First-principles data

Sn3PtSe8 (tin platinum selenide) in P2/m, No. 10 / PBE+D3(BJ) / a-axis lattice constant: 6.618 Å / lattice parameter b: 3.834 Å / unit-cell parameter c: 11.36 Å
Fe-Co compound FeCo2 in Cmcm, No. 63, (001) slab, film thickness 6.1 Å / vdW-DF-cx / electron work function: 4.84 eV
Ti-Ta-W compound TiTaW2 in Cmm2, No. 35 / LDA / lowest Γ-point phonon frequency excluding acoustic modes (imaginary reported as negative): 80.49 cm⁻¹
Sb2STe2 in R3m / BLYP / hole effective mass (harmonic mean over directions): 0.140 mₑ
zinc-blende Si0.5Ge0.5 (110) surface, film thickness: 15.8 Å, termination: H / PBE0@PBE / EA: 3.00 eV
1T-TaS2, two-dimensional (2D) nanosheet, 4L / LDA / electron work function: 5.40 eV [observed: TaS2 (P-3m1): work function = 5.2 eV]
GeSi2N4 in Cc, No. 9, Sb_Si (site 2 of 2), substituted fraction x = 1/8 / TASK (remark: doubtful) / net spin magnetic moment per cell: 1 Bohr magnetons
C14 ZrAl2 in P6_3/mmc, No. 194, C_i^×, 36 atoms per supercell / SCAN / DOS within ~0.4 eV of E_F: 0.342 states/eV per atom
CaMgC2N4 (010) surface in C2/m, No. 12, film thickness 3.4 Å / PBEsol / avg. NN distance r_NN: 1.462 Å / slab thickness d between the centres of the outermost atoms: 2.047 Å / separation of the closest pair of atoms: 1.230 Å
InS (indium sulfide), two-dimensional (2D) nanosheet / PBE / ionization energy: 6.36 eV
MgZnO2 in R-3m, (11-20) surface, 4.5 Å film / PBEsol / avg. NN distance r_NN: 2.010 Å / slab thickness d between the centres of the outermost atoms: 2.927 Å / separation of the closest pair of atoms: 1.996 Å
ordered W0.5Mo0.5C in Imm2, No. 44 / PBE / a-axis lattice constant: 2.917 Å / lattice parameter b: 5.669 Å / unit-cell parameter c: 5.053 Å / crystallographic density D_x: 12.08 g/cm^3 / avg. NN distance r_NN: 2.200 Å / separation of the closest pair of atoms: 2.199 Å